Q: What does optB86b-vdW give for rhombohedral BeCd₃S₂Te₂ (#160) (remark: doubtful: it includes the strain energy of another functional's geometry)?
A: The heat of formation is -0.53 eV per atom.

Q: What does HSE06 give for tetragonal MnGa₂ (#123) (remark: doubtful; without LO-TO splitting)?
A: The highest-frequency Γ mode without LO–TO splitting is 265 cm^-1.

Q: What does r2SCAN+D3(BJ)-ATM+SOC give for trigonal KCdYF₆ (#149) (remark: doubtful)?
A: The direction-averaged hole mass m_h (harmonic mean) is 7.319 mₑ.

Task: estimate the HSE12s result for hexagonal Hf₃N (#182).
Answer: density of states within about 0.4 eV of the Fermi energy 0.307 states/eV per atom

Task: estimate the HSE06 result for Ba2Zn4Bi3P (C222) (+3% biaxial strain in the (001) plane).
Answer: average in-plane normal stress (+ tensile, − compressive) 1.960 GPa

Task: estimate the HSE06 result for orthorhombic V₃Pd (#65).
Answer: density of states within about 0.2 eV of the Fermi energy 0.741 states/eV per atom and average Fermi velocity 4.016 10⁵ m/s

Task: estimate the r²SCAN result for trigonal BaSr₂ZrAl₂O₉ (#164).
Answer: atomic volume 12.3 Å³/atom

Q: What does TM give for monoclinic CsKPdI₂Cl₂ (#10)?
A: The electron effective mass m* is 0.51 mₑ.

Task: estimate the PBEsol result for orthorhombic SrHN (#63).
Answer: atomic volume 14.6 Å³/atom

Q: What does PBEsol give for tetragonal K₂NaNbO₈ (#121)?
A: The direction-averaged hole mass m_h (harmonic mean) is 3.200 mₑ, the C11 is 88.29 GPa, the C12 is 17.21 GPa, the C13 is 20.95 GPa and the C33 is 36.77 GPa.

Task: estimate the PBEsol result for orthorhombic AlSn₃Cu₂ (#42) (ε_[010] = -1.2%, uniaxial).
Answer: atomic volume 18.7 Å³/atom

Q: What does LDA give for monoclinic V₄Ni (#12) ((001) biaxial strain, ε = +3%)?
A: The density of states within about 0.2 eV of the Fermi energy is 1.087 states/eV per atom.

Q: What does BEEF-vdW give for tetragonal RhPdZnAl (#99)?
A: The heat of formation is -0.77 eV per atom.

Task: estimate the r²SCAN result for cubic Cs₂KMoI₆ (#225).
Answer: atomic volume 46.3 Å³/atom

Task: estimate the PBEsol result for rhombohedral NaScIn₂Cl₆ (#146).
Answer: heat of formation -1.58 eV per atom

Task: estimate the PBEsol result for rhombohedral NiPt (#166) ((101̄0) biaxial strain, ε = +2.25%).
Answer: lowest optical-branch frequency at the BZ center (negative for an imaginary mode) 123.0 cm^-1

Task: estimate the MS1 result for trigonal Sn₃Pb₃Si₂ (#156) ((0001) biaxial strain, ε = +0.5%).
Answer: atomic volume 33.3 Å³/atom

Q: What does MACE-MPA-0 (machine-learned potential) give for tetragonal CsK₂OI (#123)?
A: The heat of formation is -1.31 eV per atom.

Task: estimate the r²SCAN result for CdSn2ZnTe4 (C2/m).
Answer: heat of formation -0.28 eV per atom

Q: What does r²SCAN give for tetragonal AgMg₂GaSe₄ (#121)?
A: The heat of formation is -1.00 eV per atom.

Task: estimate the PET-OMAD-S (machine-learned potential) result for W3Te (Pm-3n).
Answer: atomic volume 16.7 Å³/atom

Task: estimate the PET-MAD-S 1.6 (machine-learned potential) result for CsRbLi2Hg2Te4 (Cmm2).
Answer: atomic volume 36.1 Å³/atom

Q: What does r²SCAN give for TaCoSi (Cmcm)?
A: The a-axis length is 3.554 angstrom, the b lattice parameter is 9.039 angstrom, the cell parameter along the c axis is 4.885 angstrom, the crystallographic density D_x is 11.34 g/cm^3 and the mean nearest-neighbour distance is 2.379 angstrom.

Task: estimate the r²SCAN result for rhombohedral Ir₄Bi₄Se₃S (#146).
Answer: heat of formation -0.32 eV per atom

Q: What does PBEsol give for hexagonal Ti₆AlSi (#187)?
A: The computed band-gap energy is 0.00 eV.

Q: What does r²SCAN give for orthorhombic CaAuC₂ (#38)?
A: The density of states within about 0.2 eV of the Fermi energy is 0.256 states/eV per atom, the average Fermi velocity is 5.271 10⁵ m/s, the isotropically averaged Drude plasma energy is 3.733 eV and the orientation-averaged ρλ product is 20.34 10⁻¹⁶ Ω m².

Task: estimate the r²SCAN result for monoclinic SrPb₅Si₂Cl₄ (#12).
Answer: heat of formation -0.75 eV per atom

Task: estimate the MACE-MPA-0 (machine-learned potential) result for SrPdP (I41md) (-1% uniaxial strain along [100]).
Answer: atomic volume 22.0 Å³/atom

Q: What does rVV10 give for β-AuSe (C2/m) (+0.5% uniaxial strain along [001])?
A: The atomic volume is 24.3 Å³/atom.
In experiments on unstrained AuSe (C2/m), the volume is 23.02 Å³/atom (diffraction).

Task: estimate the PBEsol result for trigonal HfCrSi₂C₄ (#156) (using the HfMoSi₂C₄ cell parameters).
Answer: magnetic moment per atom 0.23 μ_B/atom

Task: estimate the HSE06 result for rhombohedral CdZn₄Se₂Te₃ (#160) (ε_[11̄00] = +2%, uniaxial) (remark: without LO-TO splitting).
Answer: highest-frequency Γ mode without LO–TO splitting 222 cm^-1

Q: What does PBEsol give for cubic HfFe₄Pd (#216) (+6.75% [110]/[001] shear strain)?
A: The lowest optical-branch frequency at the BZ center (negative for an imaginary mode) is 126.2 cm^-1.